Simulation summary

Calculations on NaLi2N3 (space group P2/m) with r²SCAN yield a V/N of 9.6 A^3/atom.
Calculations on MgF<sub>2</sub> (space group C2/m, #12) with HSE06 yield a V/N of 12.8 A^3/atom. Measurements on MgF2 (P42/mnm) find a volume of 10.87 Å³/atom (diffraction).
Calculations on Li<sub>2</sub>Nb<sub>3</sub>Tc<sub>3</sub>Te<sub>6</sub> (space group P-6, #174) with r2SCAN+rVV10 yield a V/N of 23.5 A^3/atom.
With r²SCAN, we obtain for FeCo<sub>2</sub>As (space group Fm-3m, #225) a V/N of 12.0 A^3/atom.
With r²SCAN, we obtain for LiSc<sub>2</sub>Re<sub>3</sub> (space group P6<sub>3</sub>/mmc, #194) a V/N of 16.8 A^3/atom.
Calculations on Ca<sub>3</sub>Lu<sub>2</sub>C<sub>7</sub> (space group I4/mmm, #139) with r²SCAN yield a V/N of 14.8 A^3/atom.
Calculations on Tl<sub>2</sub>PdF<sub>4</sub> (space group C2/m, #12) with r²SCAN yield a V/N of 19.1 A^3/atom.
Calculations on Mo<sub>2</sub>AlSi<sub>3</sub> (space group C2, #5) with r²SCAN yield a V/N of 13.8 A^3/atom.
With GGA-PBE, we obtain for BaPb (space group P4/mmm, #123) a V/N of 38.8 A^3/atom.
With r2SCAN+rVV10, we obtain for Cd(OH)2·3H2O (space group C2) a V/N of 8.2 A^3/atom.
Calculations on Na<sub>2</sub>MnVF<sub>6</sub> (space group P2<sub>1</sub>/c, #14) with GGA-PBE yield a V/N of 12.9 A^3/atom.
With r²SCAN, we obtain for FeGaF₆ (space group R3̄, rhombohedral) a V/N of 12.1 A^3/atom.